Simulation summary

At the r2SCAN meta-GGA level, Mn6FeZnN2 (P4/mmm) shows an incompressibility of 124 GPa.
According to r²SCAN+rVV10, C₁₄H₉CuN₆S (P1̄) has an incompressibility of 18 GPa.
At the r2SCAN meta-GGA level, Ge2 Sc1 Zn1 (I4/mmm) shows an incompressibility of 87 GPa.
At the r2SCAN meta-GGA level, N1 Ti2 (R3̄m) shows an incompressibility of 178 GPa.
At the r2SCAN meta-GGA level, Cu4 Pt1 Y1 (F4̄3m) shows an incompressibility of 144 GPa.
According to r2SCAN meta-GGA, calcium bromapatite (Ca₅(PO₄)₃Br) has an incompressibility of 78 GPa.
According to r2SCAN meta-GGA, Gd2 O7 Ti2 (Cmc2₁) has an incompressibility of 152 GPa. Measurements on Gd2 O7 Ti2 (Fd-3m) find a bulk modulus of 176 GPa (high-pressure X-ray diffraction).
According to r²SCAN+rVV10, C₁₀H₄Br₄N₂ (P1̄) has an incompressibility of 10 GPa.
At the r²SCAN+U level, NiSO4 (Pmn21) shows an incompressibility of 95 GPa.
According to r2SCAN meta-GGA, Ag1 Pt3 Sc4 (R3̄m) has an incompressibility of 133 GPa.
According to r2SCAN meta-GGA, As8 Pd3 Pt1 (R3̄) has an incompressibility of 129 GPa.
According to r2SCAN meta-GGA, Nb5Sb4 (I4/m) has an incompressibility of 100 GPa.